DFT results

| formula | symmetry | system | method | remark | result | experiment |
|---|---|---|---|---|---|---|
| MnP-type NiSi | Pnma | +1% uniaxial strain along [100] | GFN1-xTB (tight binding) | doubtful: it relaxed to a cell whose proportions differ from the given one's by over 8% | volume 13.9 Å³/atom | unstrained NiSi (Pnma): volume = 12.09 Å³/atom (diffraction) |
| Al2SiS | I-42d | - | r2SCAN meta-GGA | - | lowest optical phonon at the zone centre (negative if imaginary) 128.6 cm⁻¹; mean lattice thermal conductivity at 300 K 23.85 W/(m K); lattice thermal conductivity across the c axis at 300 K 24.07 W/(m K); lattice thermal conductivity along the c axis at 300 K 23.41 W/(m K); mean lattice thermal conductivity at 300 K with a single isotope of each element 24.02 W/(m K) | - |
| CaHgC₄N₄S₄ | I4̄, #82 | - | r2SCAN meta-GGA | - | density 2.777 g/cm³; mean distance to the nearest neighbour 1.491 Å; lattice constant a 11.89 Å; mean distance from the Ca site to its 4 nearest neighbours 2.357 Å | - |
| Na₂SnTeO₆ | R3̄, #148 | - | TPSS | doubtful: it includes the strain energy of another functional's geometry | formation energy -1.48 eV/atom | - |